Computed values

Formula	Space group	Functional	Result	observed
Ba2BiPaS6	C2/m	r2SCAN+rVV10 shifted to the HSE06 gap	long-wavelength refractive index 2.64; optical permittivity ε_opt 6.96; refractive index at 589 nm 2.91; long-wavelength birefringence 0.044; Δn at 589 nm 0.036; E_onset (direct absorption, α = 1/μm) 2.76 eV	-
Li2CoSn3O8	R-3m	r2SCAN+U shifted to the HSE06 gap	long-wavelength refractive index 1.86; optical permittivity ε_opt 3.46; refractive index at 589 nm 1.90; long-wavelength birefringence 0.022; Δn at 589 nm 0.020; Abbe number 34	-
C16H13ClO3	P-1	r2SCAN+rVV10 shifted to the HSE06 gap	long-wavelength refractive index 1.79; optical permittivity ε_opt 3.20; refractive index at 589 nm 1.85; long-wavelength birefringence 0.316; Δn at 589 nm 0.352; Abbe number 15	-
RbPHSe3	C2/m	r2SCAN+rVV10 shifted to the HSE06 gap	long-wavelength refractive index 2.32; optical permittivity ε_opt 5.40; refractive index at 589 nm 2.51; long-wavelength birefringence 0.134; Δn at 589 nm 0.124; E_onset (direct absorption, α = 1/μm) 2.54 eV	-
K2NaIrCl6	I4/m	r2SCAN+rVV10 shifted to the HSE06 gap	long-wavelength refractive index 1.80; optical permittivity ε_opt 3.23; refractive index at 589 nm 1.83; long-wavelength birefringence 0.004; Δn at 589 nm 0.008; Abbe number 28	-
Sn3B3O7F	Pna21	r2SCAN shifted to the HSE06 gap	long-wavelength refractive index 1.83; optical permittivity ε_opt 3.36; refractive index at 589 nm 1.89; long-wavelength birefringence 0.045; Δn at 589 nm 0.049; Abbe number 21	-
RbIn2AcCl6	R3	r2SCAN+rVV10 shifted to the HSE06 gap	long-wavelength refractive index 1.88; optical permittivity ε_opt 3.53; refractive index at 589 nm 1.94; long-wavelength birefringence 0.005; Δn at 589 nm 0.011; Abbe number 19	-
AgGaSeS	Cc	r2SCAN shifted to the HSE06 gap	long-wavelength refractive index 2.55; optical permittivity ε_opt 6.50; refractive index at 589 nm 2.85; long-wavelength birefringence 0.081; Δn at 589 nm 0.136; E_onset (direct absorption, α = 1/μm) 1.94 eV	-
RbUO3Cl	P21/m	r2SCAN shifted to the HSE06 gap	long-wavelength refractive index 1.81; optical permittivity ε_opt 3.29; refractive index at 589 nm 1.86; long-wavelength birefringence 0.090; Δn at 589 nm 0.108; Abbe number 23	-
In3PO4	P63	r2SCAN shifted to the HSE06 gap	long-wavelength refractive index 2.58; optical permittivity ε_opt 6.67; refractive index at 589 nm 3.38; long-wavelength birefringence 0.434; Δn at 589 nm 1.479; E_onset (direct absorption, α = 1/μm) 2.21 eV	-
Li4NiPdO6	C2	r2SCAN+U shifted to the HSE06 gap	long-wavelength refractive index 2.49; optical permittivity ε_opt 6.20; refractive index at 589 nm 2.69; long-wavelength birefringence 0.209; Δn at 589 nm 0.258; Abbe number 8.5	-
Sr2PdTiO6	Fm-3m	r2SCAN shifted to the HSE06 gap	long-wavelength refractive index 2.47; optical permittivity ε_opt 6.09; refractive index at 589 nm 2.67; E_onset (direct absorption, α = 1/μm) 2.55 eV; computed excess of the optical onset over the energy gap 0.15 eV; E_onset (direct absorption, α = 10/μm) 3.17 eV	-
Tl2SrZrSe4	P2/m	r2SCAN shifted to the HSE06 gap with spin–orbit coupling	long-wavelength refractive index 3.02; optical permittivity ε_opt 9.12; refractive index at 589 nm 3.73; long-wavelength birefringence 0.420; Δn at 589 nm 1.078; E_onset (direct absorption, α = 1/μm) 1.55 eV	-
Rb2CdP2S6	P21/c	r2SCAN+rVV10 shifted to the HSE06 gap	long-wavelength refractive index 2.12; optical permittivity ε_opt 4.48; refractive index at 589 nm 2.19; long-wavelength birefringence 0.162; Δn at 589 nm 0.177; Abbe number 20	-
Ba2Si3O8 (dibarium trisilicate)	P21/c	r2SCAN shifted to the HSE06 gap	long-wavelength refractive index 1.62; optical permittivity ε_opt 2.63; refractive index at 589 nm 1.64; long-wavelength birefringence 0.023; Δn at 589 nm 0.023; Abbe number 67	refractive index 1.617 (powder, at 656 nm, least principal value, immersion)
Ba3CaPu2O9	P-3m1	r2SCAN shifted to the HSE06 gap	long-wavelength refractive index 2.03; optical permittivity ε_opt 4.13; refractive index at 589 nm 2.08; long-wavelength birefringence 0.026; Δn at 589 nm 0.029; Abbe number 25	-
LiMnAsO4	Pnma	r2SCAN+U shifted to the HSE06 gap	long-wavelength refractive index 1.77; optical permittivity ε_opt 3.13; refractive index at 589 nm 1.79; long-wavelength birefringence 0.044; Δn at 589 nm 0.045; Abbe number 42	-
UTiO5	C2/c	r2SCAN shifted to the HSE06 gap	long-wavelength refractive index 2.32; optical permittivity ε_opt 5.38; refractive index at 589 nm 2.43; long-wavelength birefringence 0.072; Δn at 589 nm 0.132; Abbe number 15	-
Na3Cr3USe8	R-3m	r2SCAN shifted to the HSE06 gap	long-wavelength refractive index 2.75; optical permittivity ε_opt 7.55; refractive index at 589 nm 3.12; long-wavelength birefringence 0.452; Δn at 589 nm 0.768; E_onset (direct absorption, α = 1/μm) 1.55 eV	-
Cs2Pt3USe6	Fmmm	r2SCAN+rVV10 shifted to the HSE06 gap	long-wavelength refractive index 2.60; optical permittivity ε_opt 6.74; refractive index at 589 nm 2.82; long-wavelength birefringence 0.221; Δn at 589 nm 0.309; E_onset (direct absorption, α = 1/μm) 1.82 eV	-
TlH2SCl	Pmma	r2SCAN shifted to the HSE06 gap with spin–orbit coupling	long-wavelength refractive index 1.94; optical permittivity ε_opt 3.77; refractive index at 589 nm 2.02; long-wavelength birefringence 0.052; Δn at 589 nm 0.078; Abbe number 15	-
CaNiTi2O6	C2/c	r2SCAN+U shifted to the HSE06 gap	long-wavelength refractive index 2.04; optical permittivity ε_opt 4.17; refractive index at 589 nm 2.09; long-wavelength birefringence 0.093; Δn at 589 nm 0.103; Abbe number 28	-
C4H10Cl2N2NiO2	P21/c	r2SCAN+rVV10 shifted to the HSE06 gap	long-wavelength refractive index 1.59; optical permittivity ε_opt 2.53; refractive index at 589 nm 1.60; long-wavelength birefringence 0.118; Δn at 589 nm 0.124; Abbe number 56	-
K2BiScTe4	P2/m	r2SCAN+rVV10 shifted to the HSE06 gap	long-wavelength refractive index 2.98; optical permittivity ε_opt 8.89; refractive index at 589 nm 3.88; long-wavelength birefringence 0.449; Δn at 589 nm 1.206; E_onset (direct absorption, α = 1/μm) 2.17 eV	-